First-principles data

Q: What does DFT (r2SCAN) give for CuAl2-type Ta2Ni (+2% biaxial strain in the (100) plane, other dimensions held) (remark: without LO-TO splitting)?
A: The highest-frequency Γ mode without LO–TO splitting is 315 1/cm.

Q: What does DFT-PBEsol give for Al3PAsSb [C222, orthorhombic]?
A: The electron band mass is 0.31 m0.

Task: estimate the hybrid DFT (HSE06) result for Rb2BaSrI6 [R3, rhombohedral].
Answer: calculated bandgap 5.03 eV

Q: What does DFT (LDA) give for Ag2PtF6 [R-3, rhombohedral] (remark: doubtful: it relaxed to a cell whose proportions differ from the given one's by over 8%)?
A: The E_f is -1.39 eV/atom.

Task: estimate the DFT (r2SCAN) result for TaMoCuPt [Pmmm, orthorhombic].
Answer: bulk resistivity at room temperature 23.1 μΩ·cm

Q: What does vdW-DF2 give for CsKMg2As2 [P4mm, tetragonal]?
A: The E_f is -0.82 eV/atom.

Task: estimate the MACE-MPA-0 (machine-learned potential) result for SrMgS2O8 [R-3] (+3% biaxial strain in the (0001) plane, other dimensions held).
Answer: E(ε) − E(0) 9.562 meV atom⁻¹ and mean in-plane stress σ∥ (positive = tensile) 3.793 GPa

Q: What does DFT-PBEsol give for WVGe2Si2 [Amm2, orthorhombic]?
A: The E_f is -0.29 eV/atom.

Q: What does hybrid DFT (HSE06) give for Zr2CoNi [P21/m, monoclinic] (remark: without LO-TO splitting)?
A: The highest-frequency Γ mode without LO–TO splitting is 227 1/cm.

Q: What does RPA@r2SCAN give for TiAlC2 [P-6m2, hexagonal]?
A: The E_f is -0.04 eV/atom.

Q: What does DFT (r2SCAN) give for AgIn [I41/amd, tetragonal]?
A: The atomic volume is 20.5 Å^3/atom.

Q: What does PBEsol+D3 give for Rb2K2Ag2AsP [Pm]?
A: The atomic volume is 28.6 Å^3/atom.

Q: What does DFT-PBEsol give for BaMgBiF [P4/nmm, tetragonal]?
A: The calculated bandgap is 0.97 eV.
In the lab, it shows a band gap of 0.9 eV (LaOAgS-type (1111) tetragonal, powder, diffuse reflectance).

Q: What does PBEsol+D3(BJ) give for Sr7MgSi4 [P-43m] (remark: doubtful: it includes the strain energy of another functional's geometry)?
A: The E_f is -0.35 eV/atom.

Task: estimate the hybrid DFT (HSE06) result for BeCd4Se3Te2 [Imm2] (at 1 GPa) (remark: without LO-TO splitting).
Answer: highest-frequency Γ mode without LO–TO splitting 451 1/cm

Task: estimate the DFT (r2SCAN) result for InBSb2 [P-4m2] (-2% uniaxial strain along [100]) (remark: without LO-TO splitting).
Answer: highest-frequency Γ mode without LO–TO splitting 507 1/cm